Calculated properties

HSE06 gives ordered In0.5Ga0.5N (space group Pmc2_1, No. 26) a volume of 13.3 Å³/atom.
r²SCAN gives ordered CdSn0.5Si0.5N2 (space group Pmn2_1, No. 31) a volume of 13.6 Å³/atom.
r2SCAN+rVV10 predicts that BaSm2O4 (space group Pnma, No. 62) has a volume of 16.4 Å³/atom.
r²SCAN predicts that AlNbO4 (space group P-42_1m, No. 113) has a volume of 10.3 Å³/atom.
HSE06 gives VSiO3 (space group C2/c, No. 15) a volume of 10.5 Å³/atom.
r2SCAN+rVV10 gives GaSiO3 (space group P4_32_12, No. 96) a volume of 15.0 Å³/atom.
r2SCAN+rVV10 predicts that Y4ZnI5 (space group C2/m) has a volume of 33.1 Å³/atom.
HSE06 gives CNGS (Ca3Ga3NbSi2O14) a volume of 12.4 Å³/atom.
HSE06 gives MgScAlO4 (space group C2/m, No. 12) a volume of 10.7 Å³/atom.
r²SCAN gives Ti4VN4 (space group I4/m, No. 87) a volume of 10.3 Å³/atom.
r²SCAN predicts that VCo (space group Pm-3m, No. 221) (spin polarisation off) has a volume of 11.6 Å³/atom.
r²SCAN gives ordered CuInTe0.5S1.5 (space group C2, No. 5) a volume of 23.2 Å³/atom.
r²SCAN predicts that HoZrAl4 (space group F-43m, No. 216) has a volume of 18.6 Å³/atom.
r²SCAN gives Ca2Zn16Al (space group R3m) a volume of 15.9 Å³/atom.
r²SCAN predicts that Zr30Nb6C30N (space group P2/m) (no spin) has a volume of 13.6 Å³/atom.
Experiment gives ZrCl (R-3m) a volume of 22.37 Å³/atom (diffraction). r2SCAN+rVV10 predicts that ZrCl (space group R-3m) has a volume of 22.6 Å³/atom.
r2SCAN+rVV10 predicts that Ag16In15NbTe24Se8 (space group P1, No. 1) has a volume of 31.8 Å³/atom.
r²SCAN predicts that HfPd6Ge (space group P4/mmm, No. 123) has a volume of 15.3 Å³/atom.
PBEsol predicts that Sr2HoTaO6 (space group P21/c) has a volume of 13.8 Å³/atom.
Experiment gives CaMg(AsO4)F (C2/c) a volume of 12.11 Å³/atom (diffraction). r2SCAN+rVV10 predicts that tilasite (CaMg(AsO4)F) has a volume of 12.0 Å³/atom.
r²SCAN predicts that Ba3Al5 (space group P6_3/mmc, No. 194) has a volume of 29.3 Å³/atom.
r²SCAN predicts that Y15WPt16P16 (space group Fmm2) has a volume of 18.7 Å³/atom.
r²SCAN gives HfTa4Mo5 (space group R-3m) a volume of 16.9 Å³/atom.
HSE06 gives Cu3TaSe2S2 (space group Cmm2, No. 35) a volume of 22.7 Å³/atom.
r2SCAN+rVV10 gives CrTiBr6 (space group P-31c, No. 163) a volume of 27.6 Å³/atom.
r2SCAN+rVV10 gives FeHfI6 (space group P-31c, No. 163) a volume of 36.5 Å³/atom.
r2SCAN+rVV10 predicts that Cd3Pd(H2PO3)8·4H2O (space group P1) has a volume of 10.0 Å³/atom.
r²SCAN predicts that BiMg2O4 (space group Fd-3m, No. 227) has a volume of 12.3 Å³/atom.
r²SCAN gives Sr2Cd2P3 (space group C2/m) a volume of 24.5 Å³/atom.
PBEsol gives Zr4TiSiSb2 (space group I4/mcm, No. 140) a volume of 19.6 Å³/atom.
r2SCAN+rVV10 gives NaCaMnH6 (space group F-43m) a volume of 9.9 Å³/atom.
r2SCANh predicts that Mg8Hg8Zn16SeS31 (space group Cm, No. 8) has a volume of 21.8 Å³/atom.